First-principles data

Task: estimate the r2SCAN result for AlH3 (space group R-3c) (at 4.5 GPa).
Answer: calculated E_gap 3.63 eV
Experiment gives AlH3 (R-3c) at ambient pressure an optical gap of 3.72 eV (powder, UV-vis diffuse reflectance absorption edge).